How well do first-principles methods describe Pb5Bi17O23(PO4)5 (Cm)?

Volume. Calculations give 15.67 Å³/atom with r2SCAN meta-GGA. In the lab it is 15.43 Å³/atom (diffraction).